SrW₅Ge₃ (space group C2/c) by r2SCAN meta-GGA => volume 19.9 Å³ per atom
Li2Al3AsS4 (space group I-4m2) by the RPA on formation and cohesion (on r2SCAN's orbitals) (remark: from grey As) => formation energy by the RPA -1.33 eV per atom
CsK4BaMg8Ga8(NO)F48·2H2O (space group P1) by r2SCAN meta-GGA => density 3.31 g/cm³, cohesive energy 4.43 eV/atom
LuNbO₃ (space group Pbca) by r2SCAN+rVV10 => density 8.59 g/cm³, energy above competing phases -41 meV/atom, cohesive energy 7.33 eV/atom
LaMnFeCrN₄ (space group Pmm2) by r2SCAN+rVV10 => volume 10.9 Å³ per atom
MgB4O7 (space group Iba2) by G0W0 from r2SCAN => calculated excess of the least direct gap over the band gap by G0W0, before the exciton 0.00 eV
Th₂TcCo₃ (space group C2/m), double counting: fixed, kelvin: 600 by PBEsol+DMFT at 600 K with a fixed double counting, paramagnetic => paramagnet's gap by DMFT 0.0 eV, mass enhancement by DMFT 1.60, electronic heat capacity coefficient γ by DMFT, per formula unit 47.9 mJ/(mol K²), paramagnet's largest lasting local moment along one axis by DMFT 0.50 μB, largest instantaneous local moment along one axis by DMFT 1.75 μB
calcite-type AlBO₃ (space group R3̄c) by the RPA on the bulk modulus (on r2SCAN's orbitals) => bulk modulus by the RPA 220 GPa [measured: bulk modulus = 207.2 GPa (synchrotron powder XRD in a diamond anvil cell at room temperature)]
CoPtGa₂Te₆ (space group P2₁/m) by r2SCAN meta-GGA => net magnetic moment 0.00 μB per atom
Co₇Ge (space group C2/m) by r2SCAN meta-GGA => net magnetic moment 1.60 μB per atom
HfSnO₃ (space group R3̄) by r2SCAN+rVV10 => calculated least direct gap 3.53 eV
TiV2C3 (space group C2/m) by r2SCAN meta-GGA => bulk modulus 302 GPa
LaCoGe2 (space group Cmcm) by r2SCAN meta-GGA => density 7.34 g/cm³, energy above competing phases -22 meV/atom, cohesive energy 4.76 eV/atom, states at Fermi level 0.34 per eV per atom
Ir₂SiO₆ (space group P4₂/mnm) by r2SCAN meta-GGA => volume 9.7 Å³ per atom
CaY₂S₄ (201) (space group Cmmm) by r2SCAN+rVV10 => ionization potential 5.40 eV
LiBa₄AlMo₂O₁₂ (space group Fd3̄m) by r2SCAN meta-GGA => volume 12.9 Å³ per atom
Te₂O₄I (space group P1̄) by r2SCAN+rVV10 => density 4.65 g/cm³, energy above competing phases 51 meV/atom, cohesive energy 3.46 eV/atom
Y₂Sc₃Ni₃ (space group Pbcm) by r2SCAN meta-GGA => formation energy -0.32 eV per atom
CuMgMo2N3 (space group P3m1) by r2SCAN meta-GGA => volume 10.3 Å³ per atom
ThVN₃ (space group Pm3̄m) by r2SCAN meta-GGA => formation energy -1.39 eV per atom
PdCu (space group Cmcm) by r2SCAN meta-GGA => net magnetic moment 0.00 μB per atom
RbLi₃TiS₄ (space group P4̄3m) by HSEsol => formation energy -1.48 eV per atom
NbMn4Al8 (space group I4/mmm) by r2SCAN meta-GGA => bulk modulus 111 GPa
BiAlRuTe₅ (space group Pmn2₁) by r2SCAN+rVV10 => volume 30.2 Å³ per atom
Zn3BN3 (space group R3c) by r2SCAN meta-GGA => net magnetic moment 0.00 μB per atom
LiCo₂MoN₄ (space group I4̄2m) by r2SCAN meta-GGA => largest atomic moment 1.96 μB, magnetisation 0.00 T, size of the spin polarisation at Fermi level 0.00 %, lead of parallel spins over the best other order -249 meV per magnetic atom
Sr₃RuO₅ (space group P4/mbm) by r2SCAN meta-GGA (remark: the magnetic order is undecided) => net magnetic moment 0.22 μB per atom
Zr₃B₂P₈O₂₄F₁₀ (space group P1̄) by r2SCAN+rVV10 => volume 13.4 Å³ per atom
Th₁₁Os₈Ta₂B₂O₂₀ (space group P4/mmm) by r2SCAN meta-GGA => net magnetic moment 0.00 μB per atom
Mg2Al2C2S (space group R-3m) by diffusion Monte Carlo on cohesion (with LDA's fixed nodes, against r2SCAN+rVV10) => correction by diffusion Monte Carlo to the cohesive energy -0.20 eV per atom
KTiTe₂ (space group Cm) by r2SCAN+rVV10 => formation energy -1.04 eV per atom
Ba₂RhNbO₆ (space group Fm3̄m) by r2SCAN meta-GGA => net magnetic moment 0.00 μB per atom